Computed values

compound  space group  case  method  remark  result  expt.
Hf3TiSe5Te3  P3m1  -  rVV10  -  bulk modulus 33 GPa  -
MgCd2S3  #156  (0001) plane strained biaxially by +2.4%  PET-OMAD-S (machine-learned potential)  -  mean lattice thermal conductivity at 300 K 10.46 W/(m K); lattice thermal conductivity across the c axis at 300 K 12.01 W/(m K); lattice thermal conductivity along the c axis at 300 K 7.383 W/(m K); mean lattice thermal conductivity at 300 K with a single isotope of each element 10.79 W/(m K)  -
silicon-III  -  +3% axial strain along [001] at fixed cross-section  SG4  doubtful: differences from other cells or methods may come from unequal k-meshes, smearings or other settings; without LO-TO splitting  highest zone-center phonon frequency 453 cm⁻¹  unstrained Si (Fd-3m): highest zone-centre phonon = 523 cm⁻¹ (298 K, Raman scattering)
Ti2Rh2CoNi3  #69  -  r2SCAN+rVV10  -  net magnetic moment 0.29 μB per atom  -
V4C3  #65  -  r²SCAN  -  density of states within about 0.2 eV of the Fermi level 0.576 states/eV per atom  -
BaNi2Sn2O7  I4/mmm  -  HSE06  not the ground state  largest spin moment on one atom 1.754 μB  -
WFeCoSi  #216  -  BEEF-vdW  -  density of states within about 0.2 eV of the Fermi level 0.843 states/eV per atom; mean Fermi velocity 2.669 10⁵ m/s; spin polarisation near the Fermi level 5.74 %; shear modulus (Hill average) 76.56 GPa; Young's modulus (Hill average) 207.9 GPa; elastic constant C11 302.3 GPa  -
Sm2Rh6BC  Fm-3m  -  HSE06  -  density of states within about 0.4 eV of the Fermi level 0.972 states/eV per atom; spin polarisation near the Fermi level 86.05 %; largest spin moment on one atom 5.250 μB  -
platinum disulfide  #186  -  LDA  -  volume 17.8 Å³ per atom  PtS2 (P-3m1): volume = 18.26 Å³/atom (diffraction)
Ca2Rh3As  #166  (0001) plane strained biaxially by -0.5%  r²SCAN  -  strain normal to the (0001) plane 0.389 %  -
RuPdInGa  #47  -  r²SCAN  -  density 10.55 g/cm³; mean distance to the nearest neighbour 2.692 Å; lattice constant a 3.187 Å; lattice constant b 4.340 Å; lattice constant c 4.461 Å; mean distance from the In site to its 14 nearest neighbours 2.897 Å  -
Cu2ZnSnSeSTe2  #8  -  HISS  doubtful  calculated smallest direct gap 0.897 eV  -